Calculated properties

## K₂HgTe₂(110) (I4̄2d, no. 122)
r2SCAN+rVV10 results
IP: 4.72 eV

## InNbO₃ (Pca2₁, no. 29)
r2SCAN results
magnetic moment per atom: 0.00 μB/atom

## ScHfSi (P4/nbm, no. 125)
r2SCAN results
remark: the magnetic order is undecided
magnetic moment per atom: 0.27 μB/atom

## gadolinium(II) oxide (GdO) (P2₁/m, no. 11)
r2SCAN results
crystallographic density Dx: 6.52 g/cm^3
cohesive energy of the solid: 6.49 eV/atom
Fermi-level density of states: 0.117 per eV per atom

## zinc gallium sulfide (ZnGa₂S₄) (Imma, no. 74)
r2SCAN results
formation energy: -0.73 eV/atom

## NiPd₅ (P4/mmm, no. 123), double counting: fixed, bands: pbesol, kelvin: 600
PBEsol+DMFT at 600 K with a fixed double counting results
share of the density of states projected onto magnetic ions at the poorer gap edge in dynamical mean-field theory (0 if there is no gap or a wide band sets it): 0.00 %

## indium metal (In) (I4₁/amd, no. 141)
r2SCAN results
magnetic moment per atom: 0.00 μB/atom

## YTaF₈ (I2₁2₁2₁, no. 24)
r2SCAN+rVV10 results
formation energy: -3.89 eV/atom

## Y7Zn2H10 (I4/mmm)
PBEsol results
compression modulus: 79 GPa

## LiScBeP₂ (P3m1, no. 156)
r2SCAN results
magnetic moment per atom: 0.00 μB/atom

## Mn₂CoGa (Cmcm, no. 63)
r2SCAN results
maximum on-site magnetic moment: 3.45 Bohr magnetons
μ0M: 1.89 T
absolute value of the spin polarization at EF: 2 %
lowest energy among non-FM spin configurations, referenced to FM: 116 meV per magnetic atom
experiment: Mn2CoGa (F-43m): saturation moment per atom 0.5125 μB (polycrystal, 5 K, SQUID VSM magnetisation)

## MgBeSi (F-43m)
r2SCAN results
formation energy: 0.06 eV/atom

## La4CuO7 (C2/m), (20-1) surface
r2SCAN results
IP: 3.93 eV

## Mn₄Pd₃Zn(001) (Pmmm, no. 47)
r2SCAN results
surface energy γ: 1.51 J/m2

## Pd3InAs3 (Pc)
r2SCAN+rVV10 results
computed band gap Eg: 0.00 eV

## YWN3 (Pbca), no spin
r2SCAN results
V/N: 15.3 A^3/atom